Computed values

With GGA-PBE, we obtain for NiFe (Cmmm) a mean density of states in a window of roughly ±0.2 eV centred on E<sub>F</sub> of 0.789 states/eV per atom, a spin polarization around the Fermi energy of -60.77 % and a largest single-site spin moment (m<sub>max</sub>) of 2.694 μB. Experimentally, Fe0.5Ni0.5 (alloy, Fm-3m) has an ordered moment of 2.54 μB (single crystal, for Fe, 300 K, disordered, neutron scattering). With WC, we obtain for PdSi (No. 59) a mean density of states in a window of roughly ±0.2 eV centred on E<sub>F</sub> of 0.246 states/eV per atom and an average Fermi velocity of 7.284 10⁵ m/s. With GGA-PBEsol, we obtain for the (11-20) surface of PdPtSbI (No. 156) (8.5-Å-thick slab) a mean density of states in a window of roughly ±0.2 eV centred on E<sub>F</sub> of 0.443 states/eV per atom. With PBE+D3(BJ), we obtain for the (010) surface of lautite (CuAsS) (7.7-Å-thick slab) a mean density of states in a window of roughly ±0.2 eV centred on E<sub>F</sub> of 0.320 states/eV per atom. Calculations on the (11-20) surface of MnCo (No. 187) (3.7-Å-thick slab) with GGA-PBEsol (remark: doubtful) yield a mean density of states in a window of roughly ±0.2 eV centred on E<sub>F</sub> of 2.295 states/eV per atom. With r²SCAN, we obtain for the (101) surface of Y<sub>2</sub>BiO<sub>2</sub> (No. 139) (3.7-Å-thick slab) a mean density of states in a window of roughly ±0.2 eV centred on E<sub>F</sub> of 0.340 states/eV per atom. Calculations on CoB (No. 62) with GGA-PBEsol (remark: doubtful) yield a mean density of states in a window of roughly ±0.2 eV centred on E<sub>F</sub> of 0.173 states/eV per atom. Calculations on a thin (001)-oriented layer of In (thickness ≈ 7 Å, Fe substituted for the outermost In) with r²SCAN (remark: doubtful) yield a mean density of states in a window of roughly ±0.2 eV centred on E<sub>F</sub> of 0.549 states/eV per atom. With DFT-LDA, we obtain for a two-dimensional crystal of NiPS<sub>3</sub> (No. 12) (1-layer slab) (remark: not the ground state) a mean density of states in a window of roughly ±0.2 eV centred on E<sub>F</sub> of 0.638 states/eV per atom and a largest single-site spin moment (m<sub>max</sub>) of 0.001 μB. Calculations on the (100) surface of Ag<sub>2</sub>CuSn (No. 11) (9.8-Å-thick slab) with r2SCAN+SOC yield a mean density of states in a window of roughly ±0.2 eV centred on E<sub>F</sub> of 0.256 states/eV per atom. With GGA-PBEsol, we obtain for the (11-20) surface of CdPb (R-3m) (11.8 Å film) a mean density of states in a window of roughly ±0.2 eV centred on E<sub>F</sub> of 0.501 states/eV per atom. Calculations on the (010) surface of CrTiZrN3 (Imm2) (6.6 Å film) with GGA-PBE yield a mean density of states in a window of roughly ±0.2 eV centred on E<sub>F</sub> of 0.367 states/eV per atom, a spin polarization around the Fermi energy of 10.80 % and a largest single-site spin moment (m<sub>max</sub>) of 2.454 μB. Calculations on the (110) surface of TiNbCu<sub>2</sub> (No. 99) (8.8-Å-thick slab) with WC yield a mean density of states in a window of roughly ±0.2 eV centred on E<sub>F</sub> of 0.940 states/eV per atom. With PW91, we obtain for the (110) surface of CsCl-type FeRh (6.3-Å-thick slab) a mean density of states in a window of roughly ±0.2 eV centred on E<sub>F</sub> of 0.875 states/eV per atom, a spin polarization around the Fermi energy of -47.78 % and a largest single-site spin moment (m<sub>max</sub>) of 3.215 μB. Calculations on a thin (010)-oriented layer of NiSi (thickness ≈ 10 Å, Pd substituted for the outermost Ni) with AM05 yield a mean density of states in a window of roughly ±0.2 eV centred on E<sub>F</sub> of 0.314 states/eV per atom. With DFT-LDA, we obtain for the (11-20) surface of WC-type NbN (10.2-Å-thick slab) a mean density of states in a window of roughly ±0.2 eV centred on E<sub>F</sub> of 0.468 states/eV per atom. Calculations on the (110) surface of MgLaHg2 (Fm-3m) (10.5 Å film) with GGA-PBE yield a mean density of states in a window of roughly ±0.2 eV centred on E<sub>F</sub> of 0.578 states/eV per atom. With GGA-PBEsol, we obtain for beta-LiPb (Pm-3m) a mean density of states in a window of roughly ±0.2 eV centred on E<sub>F</sub> of 0.342 states/eV per atom and an average Fermi velocity of 13.99 10⁵ m/s. With WC, we obtain for the (100) surface of SnSi<sub>2</sub>CGe<sub>2</sub> (No. 119) (7.3-Å-thick slab) (remark: doubtful) a mean density of states in a window of roughly ±0.2 eV centred on E<sub>F</sub> of 0.363 states/eV per atom. Calculations on hcp Tc with rev-vdW-DF2 yield a mean density of states in a window of roughly ±0.2 eV centred on E<sub>F</sub> of 0.986 states/eV per atom and an average Fermi velocity of 5.607 10⁵ m/s. With GGA-PBEsol, we obtain for the (100) surface of Ni<sub>2</sub>GeSi (No. 31) (5.0-Å-thick slab) a mean density of states in a window of roughly ±0.2 eV centred on E<sub>F</sub> of 0.494 states/eV per atom. With GGA-PBEsol, we obtain for L12 TiCo3 (Pm-3m) (remark: doubtful) a mean density of states in a window of roughly ±0.2 eV centred on E<sub>F</sub> of 1.124 states/eV per atom and a spin polarization around the Fermi energy of -70.82 %. With WC, we obtain for NbCo<sub>3</sub> (No. 194) a mean density of states in a window of roughly ±0.2 eV centred on E<sub>F</sub> of 0.988 states/eV per atom. Calculations on the (11-20) surface of Ni2AsBi (P-6m2) (7.6 Å film) with GGA-PBE yield a mean density of states in a window of roughly ±0.2 eV centred on E<sub>F</sub> of 0.637 states/eV per atom. With revPBE, we obtain for the (11-20) surface of WP (No. 187) (9.6-Å-thick slab) a mean density of states in a window of roughly ±0.2 eV centred on E<sub>F</sub> of 0.709 states/eV per atom. With r²SCAN, we obtain for the (100) surface of TiGeSi (No. 43) (3.7-Å-thick slab) a mean density of states in a window of roughly ±0.2 eV centred on E<sub>F</sub> of 0.549 states/eV per atom. Calculations on the (010) surface of NbMo<sub>2</sub> (No. 69) (4.5-Å-thick slab) with GGA-PBEsol yield a mean density of states in a window of roughly ±0.2 eV centred on E<sub>F</sub> of 1.050 states/eV per atom. Calculations on the (100) surface of Ba<sub>3</sub>Al<sub>2</sub>Si<sub>2</sub> (No. 71) (6.4-Å-thick slab) with GGA-PBE yield a mean density of states in a window of roughly ±0.2 eV centred on E<sub>F</sub> of 0.563 states/eV per atom. Calculations on MnP (No. 62) with DFT-LDA yield a mean density of states in a window of roughly ±0.2 eV centred on E<sub>F</sub> of 0.538 states/eV per atom, a spin polarization around the Fermi energy of -43.46 % and a largest single-site spin moment (m<sub>max</sub>) of 1.511 μB. Experiment gives it an ordered moment of 1.29 μB (for Mn). With GGA-PBE, we obtain for Ta<sub>3</sub>Ti (No. 225) a mean density of states in a window of roughly ±0.2 eV centred on E<sub>F</sub> of 1.750 states/eV per atom and an average Fermi velocity of 4.170 10⁵ m/s. With GGA-PBEsol, we obtain for a thin (0001)-oriented layer of Co (thickness ≈ 10 Å, Ni substituted for the outermost Co) a mean density of states in a window of roughly ±0.2 eV centred on E<sub>F</sub> of 1.190 states/eV per atom, a spin polarization around the Fermi energy of -73.07 % and a largest single-site spin moment (m<sub>max</sub>) of 1.708 μB. With GGA-PBE, we obtain for the (010) surface of CuSe2 (Pnnm) (6.1 Å film) a mean density of states in a window of roughly ±0.2 eV centred on E<sub>F</sub> of 0.517 states/eV per atom.